Simulation summary

PW91 run on rhombohedral InBP2 [No. 160] finished: cell volume per atom = 18.9 Å3/atom
MACE-MPA-0 (machine-learned potential) run on tetragonal titanium bismuth aluminum oxide (Ti2BiAlO6) [No. 123] finished: cell volume per atom = 12.4 Å3/atom
PET-OMat-S (machine-learned potential) run on orthorhombic zirconium silicide (ZrSi) [No. 65] finished: cell volume per atom = 18.2 Å3/atom [observed: ZrSi (Cmcm): volume 17.49 Å³/atom (diffraction)]
DFT (LDA) run on SeMoO6 [P4/mmm] finished: cell volume per atom = 13.4 Å3/atom
DFT (r2SCAN) run on monoclinic ordered Zr0.5Ti0.5Se2 [No. 13] finished: cell volume per atom = 25.2 Å3/atom [observed: Zr0.5Ti0.5Se2 (P2/m): volume 23.13 Å³/atom (diffraction)]
PET-OMat-S (machine-learned potential) run on tetragonal tantalum telluride (TaTe4) [No. 124] finished: cell volume per atom = 30.0 Å3/atom [observed: TaTe4 (P4cc): volume 28.89 Å³/atom (diffraction)]
MACE-MPA-0 (machine-learned potential) run on orthorhombic intermetallic Ni3Zn3Sn2 [No. 25], -1% uniaxial deformation along [001] finished: cell volume per atom = 14.9 Å3/atom
DFT-PBEsol run on rock-salt YS [Fm-3m] finished: cell volume per atom = 20.3 Å3/atom [observed: volume 20.65 Å³/atom (diffraction)]
SevenNet-l3i5 (machine-learned potential) run on orthorhombic strontium lead titanium oxide (SrPbTi2O6) [No. 31] finished: cell volume per atom = 12.7 Å3/atom
Buckingham (force field) run on TiO2-II, (010) in-plane biaxial strain of +0.5% finished: cell volume per atom = 10.1 Å3/atom [observed: unstrained TiO2 (P42/mnm): volume 10.39 Å³/atom (diffraction)]
DFT (r2SCAN) run on tetragonal ordered Sr0.5Ca0.5HfO3 [No. 121], (001) in-plane biaxial strain of -1.2% finished: cell volume per atom = 13.0 Å3/atom
DFT-PBEsol run on TaCo2Al [P4/mmm] finished: cell volume per atom = 12.8 Å3/atom
revTPSS run on cubic intermetallic Ca3In [No. 225] finished: cell volume per atom = 32.1 Å3/atom
PET-OMat-S+D3(BJ) (machine-learned potential) run on hexagonal PBr3 [No. 173], (0001) in-plane biaxial strain of +1% finished: cell volume per atom = 33.5 Å3/atom
DFT-PBEsol run on monoclinic ordered Ga0.5Al0.5N [No. 8], Cm ordered phase, 50% dissimilar pairs finished: cell volume per atom = 10.9 Å3/atom
DFT (LDA) run on Cs2Nb2I3Br3 [Amm2], +1% biaxial strain in the (001) plane finished: cell volume per atom = 32.7 Å3/atom
DFT-PBEsol run on trigonal MgCo6Si4Ge2 [No. 156] finished: cell volume per atom = 11.9 Å3/atom
DFT-PBE run on monoclinic WSiC2 [No. 6], +0.5% uniaxial deformation along [010] finished: cell volume per atom = 11.8 Å3/atom
DFT-PBE run on O3-type NaVS2 finished: cell volume per atom = 18.2 Å3/atom [observed: NaVS2 (R3m): volume 16.98 Å³/atom (diffraction)]
DFT-PBE run on trigonal ordered Hg0.25Zn0.75Te [No. 156], (11-20) in-plane biaxial strain of +3% finished: cell volume per atom = 32.9 Å3/atom
DFT-PBEsol run on rhombohedral Sb [R-3m], -2% biaxial strain in the (0001) plane finished: cell volume per atom = 29.3 Å3/atom [observed: unstrained Sb (R-3m): volume 29.99 Å³/atom (78 K, diffraction)]
SevenNet-0+D3(BJ) (machine-learned potential) run on CuInP2Se6 [P-31c], +1.5% biaxial strain in the (0001) plane finished: cell volume per atom = 22.8 Å3/atom
PW91 run on tetragonal CdPb3SeTe3 [No. 123] finished: cell volume per atom = 32.9 Å3/atom
rigid-ion Morse (force field) run on Ba3ZrSn2O9 [P4/mmm], +1% uniaxial strain along [001] finished: cell volume per atom = 14.4 Å3/atom
DFT-PBEsol run on rhombohedral Hf2Zr2CN3 [No. 166] finished: cell volume per atom = 11.8 Å3/atom
DFT-PBE run on orthorhombic SmNi2SiC [No. 63] finished: cell volume per atom = 13.8 Å3/atom
MACE-MPA-0 (machine-learned potential) run on NdAuPb [P63mc] finished: cell volume per atom = 26.5 Å3/atom
PET-OMAD-S (machine-learned potential) run on rhombohedral ordered ScAl0.5Ga0.5O3 [No. 146], (0001) in-plane biaxial strain of +1.2% finished: cell volume per atom = 10.3 Å3/atom
DFT-PBE run on rutile WO2 finished: cell volume per atom = 11.3 Å3/atom [observed: WO2 (P21/c): volume 11.09 Å³/atom (diffraction)]
MACE-MPA-0 (machine-learned potential) run on orthorhombic hafnium zirconium selenide (HfZr2Se6) [No. 71] finished: cell volume per atom = 23.2 Å3/atom
PET-OMAD-S (machine-learned potential) run on orthorhombic ordered TaW0.5Mo0.5Al6 [No. 47] finished: cell volume per atom = 15.2 Å3/atom
MACE-MPA-0 (machine-learned potential) run on monoclinic ordered In0.4Ga0.2Al0.4P [No. 8], (001) in-plane biaxial strain of -1% finished: cell volume per atom = 22.8 Å3/atom